C$_{4}$F$_{12}$O$_{5}$Sb$_{2}$ in C2/c, under 4 GPa pressure / HSE06+D3(BJ) / calculated smallest direct gap: 6.223 eV
La$_{2}$MgO$_{6}$Si in R$\bar{3}$, -2.4% equibiaxial strain in (0001) / vdW-DF3-opt1 / calculated smallest direct gap: 3.979 eV
GaIn$_{6}$N$_{7}$ in R3, uniaxially strained by -2.4% along [1$\bar{1}$00] / HSE06 / calculated smallest direct gap: 0.684 eV
rock-salt yttrium(III) nitride, uniaxially strained by +0.75% along [001] / DD-RSH-CAM / calculated smallest direct gap: 1.552 eV; vs experiment: unstrained YN (Fm-3m): smallest direct gap = 1.45 eV (powder, optical absorption edge)
C$_{14}$H$_{14}$N$_{4}$O$_{6}$ in P$\bar{1}$, under 0.5 GPa pressure / LDA / calculated smallest direct gap: 1.949 eV
Se$_{6}$Sr$_{3}$W in C2/m / LAK / calculated smallest direct gap: 0.426 eV
CdMgTe$_{6}$Zn$_{4}$ in P3m1 / RS-DDH / calculated smallest direct gap: 1.859 eV
delafossite copper aluminum dioxide in R$\bar{3}$m, uniaxially strained by +1% along [0001] / r2SCAN0 / calculated smallest direct gap: 4.988 eV
PdPtSe2O6 in P-1, -3% uniaxial strain along [001], other dimensions held / LDA / calculated smallest direct gap: 1.097 eV
BeCdHgSe$_{3}$ in P3m1 / r2SCAN / calculated smallest direct gap: 0.701 eV
B$_{2}$GaP$_{3}$ in Imm2 / CAM-B3LYP / calculated smallest direct gap: 4.505 eV
Mo$_{3}$S$_{5}$Se in P3m1 / DD-r2SCANH / calculated smallest direct gap: 1.641 eV
C16H8N2 in P-1 / DD-RSH-CAM / calculated smallest direct gap: 3.124 eV
AgI$_{6}$Na in P$\bar{1}$, +1.5% biaxial strain parallel to (001), zero out-of-plane strain / HSE06 / calculated smallest direct gap: 0.884 eV / energy relative to the unstrained cell: 1.010 meV/atom / mean in-plane stress, positive in tension: 0.232 GPa
Ga$_{2}$Te$_{5}$ (digallium pentatelluride) in C2/c / r2SCAN+rVV10 / calculated smallest direct gap: 0.732 eV; vs experiment: Ga2Te5 (I4/m): smallest direct gap = 1.36 eV (film, optical absorption corrected for scattering)
Au2Bi2ZrO4Se2 in I4/mmm / HSE06+D3(BJ) / calculated smallest direct gap: 1.361 eV
B$_{2}$O$_{9}$S$_{2}$ in C2, under 1.5 GPa pressure / HSE06+D3 / calculated smallest direct gap: 9.676 eV / hole mass (harmonic mean over directions): 2.364 m_e
Ga4B4As6BiSb in Pm / r2SCAN / calculated smallest direct gap: 0.154 eV
Al$_{3}$B$_{4}$O$_{12}$Y in R32, under 16 GPa pressure / HSE06 / calculated smallest direct gap: 7.623 eV; vs experiment: Al3B4O12Y (R32) at ambient pressure: optical gap = 7.29 eV (vacuum-ultraviolet transmission cutoff)
Kr (krypton) in P6$_{3}$/mmc, uniaxially strained by +1% along [1$\bar{1}$00] / HSE06+D3 / calculated smallest direct gap: 8.641 eV / hole mass (harmonic mean over directions): 3.157 m_e; vs experiment: unstrained Kr (solid, Fm-3m): band gap = 11.7 eV
C$_{2}$H$_{7}$N$_{3}$O$_{2}$ in P$\bar{1}$ / r2SCAN / calculated smallest direct gap: 4.151 eV
CuGaP$_{2}$Se$_{6}$ in P$\bar{3}$1c / HSE06+D3(BJ) / calculated smallest direct gap: 1.200 eV
ScSiSe3 in R-3, +1.5% biaxial strain in the (0001) plane / GLLB-SC / calculated smallest direct gap: 2.636 eV
La3Au3AsP2H3 in R3 / HSEsol / calculated smallest direct gap: 0.742 eV
CTe$_{2}$ (carbon ditelluride) in R$\bar{3}$c / HSE06+D3(BJ) / calculated smallest direct gap: 1.692 eV
C$_{24}$H$_{16}$F$_{4}$I$_{2}$N$_{2}$ in P$\bar{1}$, uniaxially strained by +2.4% along [010] / r2SCAN+D3(BJ) / calculated smallest direct gap: 3.453 eV
C18H8Se4 in P21/c / rVV10 / calculated smallest direct gap: 1.614 eV
As$_{3}$In$_{7}$P$_{3}$Sb in Imm2, +2.25% shear, axes [100] and [001] / AK13 / calculated smallest direct gap: 0.711 eV
C$_{4}$H$_{6}$N$_{6}$O$_{3}$ in C2/c, +1.2% equibiaxial strain in (001) / r2SCAN / calculated smallest direct gap: 2.535 eV
Be$_{3}$Hg$_{2}$Se$_{3}$Te$_{2}$ in Cm / GW (G₀W₀@r2SCAN) / calculated smallest direct gap: 1.544 eV
BSe (boron monoselenide) in R$\bar{3}$m, under 3 GPa pressure / HSE06+D3 / calculated smallest direct gap: 3.888 eV / hole mass (harmonic mean over directions): 0.452 m_e
Ag$_{2}$BaO$_{8}$Sr in P1 / evGW0@PBEsol / calculated smallest direct gap: 2.307 eV